First-principles data

Hg2CuAs2O8 [#2]; DFT (LDA) (remark: doubtful: it includes the strain energy of another functional's geometry); ΔEf: -0.92 eV atom⁻¹
Sn2S3Te [#31]; r2SCAN+D3(BJ); ΔEf: -0.44 eV atom⁻¹
wurtzite BeO [P63mc]; DFT-PBEsol; lowest q = 0 optical phonon frequency ν_opt (minus sign if imaginary): 323.7 1/cm; mean electronic dielectric constant ε∞: 3.124; directionally averaged long-wavelength refractive index: 1.767; ne − no: 0.019 [measured: electronic permittivity 2.95 (square of refractive index), refractive index 1.719 (hexagonal, 293 K), size of the birefringence 0.015 (bromellite, at 589 nm)]
GeBiO2I [#107]; DSH; calculated electronic band gap: 2.99 eV
CdNSe2S [#2]; rVV10; bulk modulus B0: 41 GPa
Cu5Cr [#123]; MS-B86bl (remark: not the ground state; doubtful: it includes the strain energy of another functional's geometry); ΔEf: 0.15 eV atom⁻¹
ZnZr3 [P63/mmc]; DFT-PBEsol; cell volume per atom: 19.8 Å³ per atom
CsSnGaF6 [P1], -3.6% uniaxial strain along [001], other dimensions held; DFT-PBEsol; lowest q = 0 optical phonon frequency ν_opt (minus sign if imaginary): 43.48 1/cm
WNi3TiHf [#160]; PET-OMat-S (machine-learned potential); ΔEf: -0.22 eV atom⁻¹
LaBaCl5 [#15]; hybrid DFT (HSE06); calculated direct gap Eg,dir: 5.684 eV
AlIn2P2N [#8]; DFT-PBEsol; bulk modulus B0: 90 GPa
Al3Pd4 [#71]; HISS; cell volume per atom: 14.6 Å³ per atom
ScAu2BO4 [#82]; optPBE-vdW; density of states N(E) averaged over approximately EF ± 0.2 eV: 0.256 states/eV per atom
HfTaSi2 [P4/mmm]; DFT (r2SCAN); calculated electronic band gap: 0.00 eV
gallium sesquisulfide (Ga2S3) [#44]; PET-OMAD-S (machine-learned potential); bulk modulus B0: 31 GPa [measured: Ga2S3 (Cc): bulk modulus 49 GPa (powder, high-pressure X-ray diffraction data of Lai et al.)]
Al2TiSi2 [#164]; PET-MAD-S 1.6 (machine-learned potential); ΔEf: -0.09 eV atom⁻¹
B5N3PAs [Imm2], at 6 GPa; DFT (r2SCAN); cell volume per atom: 8.2 Å³ per atom
ZnCd3STe3 [#160], -3% biaxial strain in the (11-20) plane; Stillinger-Weber (force field) (remark: without LO-TO splitting); ω_max(Γ): 353 1/cm
Zn4S2SeTe [I-4]; PET-MAD-S 1.6 (machine-learned potential); VRH shear modulus G: 30.10 GPa; modulus of elasticity (Hill average): 77.84 GPa; stiffness matrix element C11: 87.83 GPa; stiffness matrix element C12: 49.68 GPa; stiffness matrix element C13: 50.09 GPa; stiffness matrix element C33: 88.25 GPa
Cd4SrBaN4 [#12]; PET-OMAD-S (machine-learned potential); bulk modulus B0: 97 GPa
SrBaTe2 [#123]; PET-OMAD-S (machine-learned potential); average κL at 300 K: 4.901 W/m-K; in-plane (⊥ c) lattice thermal conductivity at 300 K: 5.177 W/m-K; c-axis lattice thermal conductivity at 300 K: 4.350 W/m-K; lattice thermal conductivity (κxx + κyy + κzz)/3 at 300 K with one isotope per element: 4.977 W/m-K
TaTiSi3C5 [#156]; DFT (LDA); cell volume per atom: 11.4 Å³ per atom
Rb2LiTeH [P4/mmm]; hybrid DFT (HSE06); ΔEf: -0.59 eV atom⁻¹
rhenium diboride (ReB2) [#166], -0.8% biaxial strain in the (10-10) plane; DFT (r2SCAN); (10-10) out-of-plane strain: 0.493 %
Rb2NaP [P63/mmc], +1.5% biaxial strain in the (0001) plane, other dimensions held; DFT (LDA) (remark: without LO-TO splitting); ω_max(Γ): 175 1/cm
AlWTaTi [#99]; TM; density of states N(E) averaged over approximately EF ± 0.4 eV: 0.563 states/eV per atom
Ba4SiGeO8 [#31]; DFT (r2SCAN); cell volume per atom: 16.5 Å³ per atom
KMg4As3 [P4/mmm]; DFT-PBEsol (remark: doubtful); Poisson's ratio (Voigt–Reuss–Hill average): 0.350
SrPd2Al [P63/mmc]; DFT-PBEsol; density of states N(E) averaged over approximately EF ± 0.2 eV: 0.434 states/eV per atom; VRH shear modulus G: 29.36 GPa; modulus of elasticity (Hill average): 75.80 GPa; stiffness matrix element C11: 128.4 GPa; stiffness matrix element C12: 54.76 GPa; stiffness matrix element C13: 34.08 GPa
LuLaCs2S4 [#164]; DFT-PBEsol; cell volume per atom: 29.0 Å³ per atom
InAuIrHf [#216], on the lattice of HfIrCuIn; DFT (r2SCAN); density of states N(E) averaged over approximately EF ± 0.2 eV: 0.481 states/eV per atom; avg. Fermi velocity vF: 5.817 10⁵ m/s; directionally averaged bare plasma frequency: 5.262 eV; orientation-averaged ρλ product: 11.44 10⁻¹⁶ Ω m²
Ga7P6Sb [#160]; DFT (r2SCAN) (remark: doubtful: the gap is so narrow that the bands may be inverted); mh* (harmonic average over directions): 0.221 m_0